We ran PBE+D2 on a nanosheet of orthorhombic NbMoS4 (space group Pmma) (2 layers) and found that its workfunction is 6.02 eV.
When a sheet of SnPtS2Se2 (space group Pm) (3 layers) is calculated with PBE+D3(BJ) (remark: doubtful), the electron affinity (EA) is 4.45 eV.
When the (100) surface plane of orthorhombic TiNb (space group Cmmm) (6.5 Å film) is calculated with revPBE+SOC, the density of states within about 0.2 eV of the Fermi energy is 1.444 states/eV per atom.
When InGa3Se4 (space group Cm) is calculated with PBE+D3(BJ), the calculated largest spacing between adjacent energy levels near the Fermi level is 0.577 eV and the calculated HOMO-LUMO gap is 0.577 eV.
We ran PET-OMat-S (machine-learned potential) on rhombohedral K2PbP3 (space group R-3m) (remark: doubtful: the cell and its end members may not have kept one structure) and found that its energy of mixing ΔE_mix (reference states: KPb2 and KP2, both in space group Fd-3m) is 36.50 meV per atom.
When cubic WC is calculated with PW91, the density of states within about 0.4 eV of the Fermi energy is 0.512 states/eV per atom.
When orthorhombic HfNiSi2 (space group Pmn21) is calculated with SevenNet-l3i5 (machine-learned potential) (remark: without LO-TO splitting), the highest optical phonon frequency at Γ is 409 cm⁻¹.
We ran PBE0@PBE on monoclinic InGaAl2O6 (space group Cm) and found that its calculated largest spacing between adjacent energy levels near the Fermi level is 4.623 eV and its calculated HOMO-LUMO gap is 4.623 eV.
When a nanosheet of 6R-PbI2 (2 layers) is calculated with HSE06, the calculated smallest direct gap is 3.224 eV. When PbI2 (P63mc) is measured, the optical gap is 2.58 eV (nanostructure, 3 layers, 3 nm, 4 K, exciton photoluminescence peak wavelength).
When the (10-10) surface plane of trigonal Al2InN3 (space group P-3m1) (5.2 Å film) is calculated with PET-OMat-S (machine-learned potential), the surface formation energy is 2.51 J m⁻².
We ran PBE on the (010) surface plane of orthorhombic SnSiO4 (space group Cmmm) (6.4 Å film) (remark: doubtful: it includes the strain energy of another functional's geometry) and found that its surface formation energy is 0.85 J m⁻².
We ran r2SCAN on P substituting for C (next to 1 Hf and 3 Si) in HfSiC2 (space group P3m1) (1 in 18) and found that its unit cell dimension a is 3.386 angstrom, its lattice constant c is 5.436 angstrom, its average bond length at the dopant site (4 nearest neighbors) is 2.418 angstrom and its change in cell volume per atom is 2.966 %.